crystal; space group; system; theory; calculated E_gap [eV]; lab value
Pd3Sn; I4/mmm; -; HSE06 hybrid DFT; 0.0; -
Zr4RhCu; Cmmm; -; HSE03+SOC; 0.0; -
ordered Ge0.2Si0.8; I-4m2; -; DD-PBE0; 0.9; Ge0.2Si0.8 (alloy, amorphous): optical gap = 1.62 eV (film, hydrogenated (a-Si1-xGex:H), glow discharge)
HfMo2VC4; I4/mmm; on the lattice of HfNb2VC4; HSE06 hybrid DFT; 0.0; -
Li2CdIn; F-43m; keeping the Li2IrIn lattice; DFT-LDA; 0.0; -
CaSnSeTe; Pmm2; keeping the SrSnSeTe lattice; r2SCAN meta-GGA; 0.6; -
Sc2WN4; Fddd; -; evGW@r2SCAN; 1.9; -
AuPt2Zn; I-4m2; (001) in-plane biaxial strain of -3%, no out-of-plane cell relaxation; r2SCAN+D3(BJ); 0.0; -
Au3Ag; I4/mmm; -; HSE06 hybrid DFT; 0.0; -
RuPt2; P-3m1; -; HSE06 hybrid DFT; 0.0; -
La4Co2Zn2BC; I4/mmm; -; PBEsol+SOC; 0.0; -
MoSe3; P21/c; -; HISS; 0.0; -
CuSc3N2S2; P-4m2; -; HISS; 2.8; -
AuSb2; Pnnm; keeping the PdSb2 lattice; HSE06 hybrid DFT; 0.0; unstrained AuSb2 (Pa-3): band gap = 0 eV (a metal, no gap)
RuNi2Ge3; P4/mmm; -; HSE06 hybrid DFT; 0.0; -
Heusler ScPd2Sn; Fm-3m; uniaxial [001] strain of +1%; HSE03; 0.0; unstrained ScPd2Sn (Fm-3m): band gap = 0 eV (a metal, no gap)